Calculated properties

cubic TiWAl₄ in F4̄3m was studied in MACE-MPA-0 (machine-learned potential), where its incompressibility equals 201 GPa. Within PET-OMat-S (machine-learned potential), MoWGe2Si2 in Cmm2 (2 + 2 superlattice) is found to have an incompressibility of 183 GPa. tetragonal Mg₄ZnCdAs₄ in P4̄m2 (1/1 superlattice) was studied in PET-OMat-S (machine-learned potential), where its incompressibility equals 58 GPa. BaSrPt2As2 in P-6m2 (2 + 2 superlattice) was studied in PET-OMAD-S (machine-learned potential), where its incompressibility equals 73 GPa. Within PET-OMat-S (machine-learned potential), Co2PdPtNi2 in P3m1 (1 + 1 superlattice) is found to have an incompressibility of 195 GPa. orthorhombic ordered PdGe₀.₅Si₀.₅ in Pmn2₁ was studied in PET-OMAD-S (machine-learned potential), where its incompressibility equals 147 GPa. Measurements on ScN (Fm-3m) find a bulk modulus of 221 GPa (powder, synchrotron XRD in a diamond anvil cell to 53.9 GPa). Within r2SCAN, rock-salt ScN in Fm-3m is found to have an incompressibility of 213 GPa. trigonal ZrTiSe₂S₂ in P3̄m1 (2/2 superlattice) was studied in PBE+D3(BJ), where its incompressibility equals 39 GPa. Within PET-MAD-S 1.6 (machine-learned potential), Th2N2BrCl in P4mm (1 + 1 superlattice) is found to have an incompressibility of 63 GPa. Within SevenNet-l3i5 (machine-learned potential), orthorhombic ordered TaGe₀.₂₅Si₁.₇₅ in Imm2 is found to have an incompressibility of 239 GPa. hexagonal HfZrMo₂N₄ in P6̄m2 (1/1 superlattice) was studied in PET-MAD-S 1.6 (machine-learned potential), where its incompressibility equals 222 GPa. orthorhombic Ti₂CoRuPt₂Cu₂ in Pmmm (1/1 superlattice) was studied in SevenNet-l3i5 (machine-learned potential), where its incompressibility equals 196 GPa. tetragonal ordered InP₀.₅Sb₀.₅ in P4̄m2 was studied in PET-MAD-S 1.6 (machine-learned potential), where its incompressibility equals 52 GPa. orthorhombic IrPd in Pmmm (3/3 superlattice) was studied in PBEsol, where its incompressibility equals 285 GPa. ZrTiTa2W2 in Pmma (1 + 1 superlattice) was studied in PET-OMAD-S (machine-learned potential), where its incompressibility equals 186 GPa. Within PET-MAD-S 1.6 (machine-learned potential), orthorhombic Li₂Al₃Ag₃ in Pmmn (2/2 superlattice) is found to have an incompressibility of 68 GPa. Within Stillinger-Weber (force field), monoclinic Cd₃ZnTe₂Se₂ in Pm is found to have an incompressibility of 52 GPa. tetragonal Cu₂AgIn in P4/mmm was studied in PET-MAD-S 1.6 (machine-learned potential), where its incompressibility equals 103 GPa. Within PET-OMat-S (machine-learned potential), Ti2AlSb in Pmmm is found to have an incompressibility of 104 GPa. Within PET-OMat-S (machine-learned potential), rhombohedral Hf₃Zr₃AlSn in R3 (1/1 superlattice) is found to have an incompressibility of 98 GPa. Within PET-OMat-S (machine-learned potential), MgPb2ZnTe4 in Cm is found to have an incompressibility of 31 GPa. hexagonal TaSiC₂ in P6₃mc was studied in PET-OMAD-S (machine-learned potential), where its incompressibility equals 203 GPa. orthorhombic NiIr in Pmmm (3/3 superlattice) was studied in PET-OMat-S (machine-learned potential), where its incompressibility equals 259 GPa. SnPbSi2CGe3 in Pmm2 (1 + 1 superlattice) was studied in MACE-MPA-0 (machine-learned potential), where its incompressibility equals 46 GPa. Within PET-OMat-S (machine-learned potential), monoclinic Zr₂TaNbC₂N₂ in Pc (2/2 superlattice) is found to have an incompressibility of 256 GPa. Within optB86b-vdW, CuAu-ordered In₀.₅Ga₀.₅Sb in P4̄m2 (1/1 superlattice) is found to have an incompressibility of 43 GPa. Zn6SSe5 in Cm was studied in PET-MAD-S 1.6 (machine-learned potential), where its incompressibility equals 63 GPa. Within MACE-MPA-0 (machine-learned potential), tetragonal NiAuMg₂ in P4/mmm is found to have an incompressibility of 81 GPa. Within PBEsol, tetragonal Ba₂TaSnO₆ in P4/mmm (1/1 superlattice) is found to have an incompressibility of 135 GPa. cubic HfMgZn₄ in F4̄3m (1/1 superlattice) was studied in PET-MAD-S 1.6 (machine-learned potential), where its incompressibility equals 86 GPa. Within rVV10, WMoS4 in P-6m2 is found to have an incompressibility of 59 GPa. tetragonal HfScN₂ in P4/mmm (1/1 superlattice) was studied in rev-vdW-DF2, where its incompressibility equals 249 GPa.